Calculated properties

BaSr<sub>3</sub>Sc<sub>2</sub>Ga<sub>2</sub>O<sub>10</sub> [P2<sub>1</sub>] by r2SCAN meta-GGA → average volume per atom 14.5 A^3/atom
BeTe [P42/mnm] by r2SCAN meta-GGA → average volume per atom 23.8 A^3/atom
Si<sub>16</sub>BC<sub>14</sub>N [P1] by r2SCAN meta-GGA → average volume per atom 10.4 A^3/atom
L12 MnPd<sub>3</sub> [Pm-3m] by r2SCAN meta-GGA → average volume per atom 14.9 A^3/atom; vs experimental value: MnPd3 (I4/mmm): volume 14.83 Å³/atom (diffraction)